## La3Dy3Cu2Si2S14 in No. 143
r2SCAN+rVV10 results
bulk modulus: 74 GPa

## ThTa4S8 (thorium tantalum sulfide) in No. 194
r2SCAN meta-GGA results
bulk modulus: 93 GPa

## Ca4Th3Sn2As8 (calcium thorium tin arsenide) in No. 166
r2SCAN+rVV10 results
bulk modulus: 60 GPa

## NiTe2 (nickel telluride) in No. 58
r2SCAN meta-GGA results
bulk modulus: 77 GPa
experiment: NiTe2 (P-3m1): bulk modulus 53.3 GPa (synchrotron powder XRD at room temperature)